Task: estimate the vdW-DF-cx result for a film, in (110) orientation, of Ti3WRu2 (~9 Å thick, outermost Ru replaced by Co).
Answer: WF 3.86 eV

Task: estimate the GGA-PBEsol result for Ru2IrRhCo5Pt in #8.
Answer: ρ 13.35 g/cm^3, mean nearest-neighbor separation 2.546 angstrom, cell length a 8.421 angstrom, b-axis length 2.611 angstrom, lattice parameter c 11.38 angstrom and conventional unit cell angle β 101.1 degrees

Task: estimate the SCAN result for NaTaO3 in R3c.
Answer: V/N 11.8 Å3/atom
When NaTaO3 (Pnma) is measured, the volume is 12.54 Å³/atom (diffraction).

Task: estimate the r²SCAN+SOC result for Ta3Nb3Pt2 in R32.
Answer: electronic DOS in a window of about ±0.4 eV centered on the Fermi energy 0.936 states/eV per atom

Task: estimate the SevenNet-l3i5 (machine-learned potential) result for a FeSbSe(010) slab in #14 (9.0 Å thick film).
Answer: surface energy per unit area 0.66 J/m²

Task: estimate the PET-OMat-S (machine-learned potential) result for the (010) surface of YHfNi2Al4 in Amm2 (10.1 Å film).
Answer: surface energy per unit area 1.64 J/m²

Task: estimate the rVV10 result for V_O× in RbLiWO4 in #82 (28 atoms per supercell, pure elements as reference) (remark: doubtful: it includes the strain energy of another functional's geometry).
Answer: defect formation enthalpy ΔHf 4.93 eV

Task: estimate the r²SCAN result for a NbW2Mo(010) slab in #71 (6.7 Å thick film).
Answer: mean nearest-neighbor separation 2.709 angstrom, vertical distance between the film's topmost and bottommost nuclei 4.543 angstrom and minimum atomic pair distance r_min 2.671 angstrom

Task: estimate the HSE result for Mg substituting for Cu (site 2 of 3) in Co2NiCu3Al6 in P1 (1 in 9) (remark: doubtful).
Answer: M_tot per cell 6.715 μ_B

Task: estimate the r²SCAN result for the (110) surface of Ca2Ta2O7 in C2/m (5.4 Å film).
Answer: conduction band minimum below the vacuum level 2.63 eV

Q: What does HSE give for a SrH4N2(001) slab in #141 (13.6 Å thick film)?
A: The surface energy per unit area is 0.36 J/m².

Q: What does HISS give for C_N (next to 1 Si) in HfGe4SiN8 in #160 (substituted fraction x = 1/32)?
A: The calculated width of the largest electronic gap close to EF is 2.291 eV, the calculated energy of the lowest unoccupied state relative to the highest occupied state is 2.291 eV, the M_tot per cell is 1 μ_B and the maximum local spin moment is 0.518 μ_B.

Task: estimate the HSE result for O_i× in FePd9Sn2 in #123 (24-site supercell).
Answer: M_tot per cell 9.425 μ_B and maximum local spin moment 3.882 μ_B

Q: What does r²SCAN give for TlInCl6 in #5 (remark: doubtful: it includes the strain energy of another functional's geometry)?
A: The mixing enthalpy with respect to C2/m InCl3 and C2/m TlCl3 is 0.688 meV/atom.

Task: estimate the r²SCAN result for Se_S× (site 4 of 4) in Cd2SSe in #160 (48-site supercell).
Answer: average outward displacement of the defect's nearest neighbors 0.085 angstrom and maximum change in position of a host atom 0.087 angstrom

Task: estimate the HSE result for a VAu8(001) slab in #139 (6.0 Å thick film) (remark: not the ground state).
Answer: calculated bandgap energy 0.00 eV

Q: What does r²SCAN give for a neutral Ca-on-Sb antisite in Ca2Sb2O7 in Fd-3m (44-atom cell)?
A: The M_tot per cell is 3 μ_B and the maximum local spin moment is 0.546 μ_B.

Task: estimate the GGA-PBEsol result for Mn_i× in Zr6MnSi2 in #157 (27-site supercell).
Answer: electronic DOS in a window of about ±0.4 eV centered on the Fermi energy 0.949 states/eV per atom

Q: What does GGA-PBEsol give for Ir_Co in L12 VCo3 (substituted fraction x = 1/24)?
A: The ΔE_sub is -0.29 eV.

Task: estimate the SCAN result for a two-dimensional (2D) nanosheet of SrMgBiI in #166 (thickness 1 layer).
Answer: calculated bandgap energy 1.54 eV

Task: estimate the GAM result for Pb substituting for Ag (12-fold site) in YAg8Al4 in C2/m (1 in 16).
Answer: electronic DOS in a window of about ±0.4 eV centered on the Fermi energy 0.308 states/eV per atom

Task: estimate the r²SCAN+rVV10 result for Mn_Fe× in Mn3Fe3Ge2 in #187 (24 atoms per supercell, pure elements as reference) (remark: doubtful: it includes the strain energy of another functional's geometry).
Answer: defect formation enthalpy ΔHf -0.21 eV

Task: estimate the DFT-LDA result for V_Ta× in Ta2Nb5Rh in #139 (32 atoms per supercell, pure elements as reference) (remark: doubtful: it includes the strain energy of another functional's geometry).
Answer: defect formation enthalpy ΔHf 3.83 eV

Task: estimate the rVV10 result for a two-dimensional (2D) nanosheet of gray As in #166 (4 layers thick).
Answer: energy of cleavage 0.62 J/m²